1. Mo4N2H (R3m): GGA-PBEsol V/N 10.3 Å^3/atom
2. Zn2BeTe2Se (Cmc21): r²SCAN+rVV10 V/N 24.1 Å^3/atom
3. Sc3Zr2N5 (Immm): r²SCAN V/N 11.6 Å^3/atom
4. orthorhombic ditungsten carbide: r²SCAN V/N 12.4 Å^3/atom
5. KP3 (R3): r²SCAN V/N 28.4 Å^3/atom
6. LaSn3SiP3S12 (P1): r²SCAN V/N 23.8 Å^3/atom
7. vanadium monoxide (Cmcm): r²SCAN+U V/N 10.0 Å^3/atom [experiment: VO (Fm-3m): volume 8.57 Å³/atom (diffraction)]
8. Sc5Cu12Al12 (I-43m): GGA-PBEsol V/N 14.5 Å^3/atom
9. Cu3AlGeS5 (P21): r²SCAN V/N 18.4 Å^3/atom
10. ScPSe4 (C2/m): HSE V/N 30.1 Å^3/atom
11. Lu3YO6 (R3): HSE V/N 13.9 Å^3/atom
12. Li2Sc2CO2 (R-3m): GGA-PBEsol V/N 10.2 Å^3/atom